Calculated properties

Task: estimate the PET-OMAD-S (machine-learned potential) result for half-Heusler LiAlSi.
Answer: volume 17.1 Å³/atom
In the lab, it shows a volume of 17.38 Å³/atom (diffraction).

Task: estimate the HSE06 result for niobium monosulfide (NbS) (No. 8).
Answer: density of states within about 0.2 eV of the Fermi level 0.129 states/eV per atom

Task: estimate the PET-OMat-S (machine-learned potential) result for Sc2Rh2TeS (P-4m2).
Answer: volume 19.4 Å³/atom

Task: estimate the r2SCAN result for TiSiC2 (No. 160) ((0001) biaxial strain, ε∥ = +2%, ε⊥ = 0) (remark: without LO-TO splitting).
Answer: highest zone-center phonon frequency 798 cm-1

Q: What does LDA give for PbBrI (R-3m) (+2% biaxial strain in the (0001) plane) (remark: without LO-TO splitting)?
A: The highest zone-center phonon frequency is 135 cm-1.

Task: estimate the PBEsol result for Ag2SnGeBr6 (No. 146) (remark: without LO-TO splitting).
Answer: highest zone-center phonon frequency 165 cm-1

Q: What does HSE06 give for LiCo2P2 (I4/mmm) (on the lattice of MgCo2P2)?
A: The lowest optical phonon at the zone centre (negative if imaginary) is 231.2 cm⁻¹.

Q: What does PBEsol give for Mg2Zn3Se3TeS (No. 8)?
A: The bulk modulus is 55 GPa.